Q: What does PBEsol give for MgTiRh4Zn2 (No. 119)?
A: The mean atomic volume is 14 Å3/atom.

Q: What does PBEsol give for Cu7Ag (No. 225) (remark: without LO-TO splitting)?
A: The highest phonon wavenumber at q = 0 (without LO–TO splitting) is 269 1/cm.

Task: estimate the HSEsol result for InSbS2 (No. 160).
Answer: calculated direct band gap 0.850 eV

Task: estimate the r²SCAN+rVV10 result for YbMn2Ge2 (I4/mmm) (+1.6% biaxial strain in the (001) plane) (remark: not the ground state; 4f moments left out).
Answer: net magnetic moment μ 1.5 μB/atom

Q: What does r2SCAN give for Lu2CrAlO6 (No. 123) (remark: not the ground state)?
A: The incompressibility is 222 GPa.

Task: estimate the r²SCAN+D3(BJ) result for Hf2O3 (C2/m).
Answer: E_f -3.1 eV atom⁻¹

Q: What does mBJ give for Rb2PdH6 (No. 225) (remark: doubtful)?
A: The harmonic average of the effective mass of holes over crystal directions is 4.499 m_0.

Task: estimate the HSE06 result for Sn4Ge2Se3Te3 (No. 10) (-1% (001) biaxial strain).
Answer: calculated band gap 0.0 eV

Q: What does PBE0 give for Ag2ZnSnS4 (No. 40)?
A: The calculated band gap is 1.8 eV.

Task: estimate the SevenNet-0 (machine-learned potential) result for Mg2Nb2Sc (No. 139).
Answer: E_f 0.2 eV atom⁻¹

Q: What does r²SCAN+rVV10 give for NbPt3S8 (No. 164)?
A: The average DOS within approximately ±0.4 eV of the Fermi level is 0.178 states/eV per atom.

Q: What does evGW0@r²SCAN give for C3H5N9 (P-1) (+3% biaxial strain in the (001) plane, other dimensions held)?
A: The calculated direct band gap is 7.210 eV.

Task: estimate the HSE06 result for ScAgSn2Se4 (No. 2) (P-1 site ordering) (remark: doubtful: it includes the strain energy of another functional's geometry).
Answer: configurational energy (P2/m ordering taken as zero) -40.08 meV atom⁻¹

Q: What does optB86b-vdW give for YCuS2 (No. 12) (remark: doubtful: it includes the strain energy of another functional's geometry)?
A: The E_f is -1.5 eV atom⁻¹.

Task: estimate the r2SCAN result for Ni2CoCuSn4 (P-3m1).
Answer: mean atomic volume 17 Å3/atom

Q: What does r2SCAN give for Ga5N2P2As (Imm2) (-1% uniaxial strain along [010])?
A: The strain energy is 0.971 meV atom⁻¹ and the applied uniaxial stress (σ > 0 for tension) is -1.826 GPa.

Q: What does HSE06 give for DyCoGa5 (No. 123)?
A: The calculated band gap is 0.0 eV.

Task: estimate the optB88-vdW result for Co3PtN (P-4m2) (remark: not the ground state).
Answer: calculated band gap 0.0 eV

Q: What does MACE-MPA-0 (machine-learned potential) give for zinc-blende SrO?
A: The θ_D from elastic constants is 237.3 K.
Measurements on SrO (rock salt, Fm-3m) find a Debye temperature of 438.1 K (298 K, from elastic constants, Hill average of single-crystal elastic constants, ultrasonic pulse).

Q: What does r2SCAN give for Ni3Sb (No. 194) (10 GPa)?
A: The mean atomic volume is 12 Å3/atom.
Experiment gives Ni3Sb (Pmmn) at ambient pressure a volume of 13.02 Å³/atom (diffraction).

Q: What does PBEsol give for RuGeO4 (Cmmm)?
A: The E_f is -1.3 eV atom⁻¹.

Task: estimate the HSE06+D3 result for CuAs2O6 (No. 2) (uniaxial strain ∥ [010]: -2.4%).
Answer: a-axis lattice constant 4.706 Å, length of lattice vector b 4.981 Å, c-axis length 5.472 Å, crystal density 4.088 g/cc, average distance from each atom to its closest neighbor 1.732 Å and shortest center-to-vertex distance in the Cu coordination polyhedron 1.889 Å

Task: estimate the SOGGA result for Li4MnVAs3O12 (No. 1).
Answer: G_VRH 32.54 GPa, E_VRH 85.35 GPa, maximum local spin moment 4.389 μ_B, Poisson's ratio (Hill) 0.311, longitudinal sound velocity v_l (polycrystalline) 5.739 km s⁻¹ and aggregate shear-wave velocity V_S 3.004 km s⁻¹

Task: estimate the r2SCAN result for Hf3Mo4N7 (No. 12).
Answer: crystal density 11.03 g/cc, average distance from each atom to its closest neighbor 2.128 Å, a-axis lattice constant 10.43 Å, length of lattice vector b 3.084 Å, c-axis length 9.528 Å and angle β between the conventional lattice vectors a and c 92.12 degrees

Q: What does PBEsol give for CsKWBr6 (No. 216)?
A: The crystal density is 4.938 g/cc, the average distance from each atom to its closest neighbor is 2.773 Å, the a-axis lattice constant is 10.40 Å and the average distance from the W site to its 6 nearest neighbors is 2.515 Å.

Q: What does LDA give for NaAg2TlSe2 (No. 164)?
A: The E_f is -0.4 eV atom⁻¹.

Task: estimate the B3LYP result for B2Cl3I3 (No. 174) (1.5 GPa).
Answer: calculated direct band gap 3.983 eV

Q: What does PBEsol give for LaAu2CdGa2 (P-3m1) (+1.5% uniaxial strain along [0001])?
A: The average DOS within approximately ±0.2 eV of the Fermi level is 0.502 states/eV per atom and the applied uniaxial stress (σ > 0 for tension) is 0.961 GPa.

Task: estimate the r2SCAN result for GdPtPO (No. 129).
Answer: mean atomic volume 17 Å3/atom

Task: estimate the GW (G0W0@PBE) result for wurtzite GeC (No. 186) (-0.75% (0001) biaxial strain).
Answer: calculated direct band gap 4.168 eV

Task: estimate the MS-B86bl result for U4ReOsAl6 (No. 164) (+4.5% [0001] uniaxial strain, lateral dimensions fixed).
Answer: average DOS within approximately ±0.4 eV of the Fermi level 1.464 states/eV per atom, spin polarization around the Fermi energy 54.32 % and maximum local spin moment 2.193 μ_B

Q: What does LDA give for CoBiS3 (No. 12) (remark: doubtful: it includes the strain energy of another functional's geometry)?
A: The E_f is -0.4 eV atom⁻¹.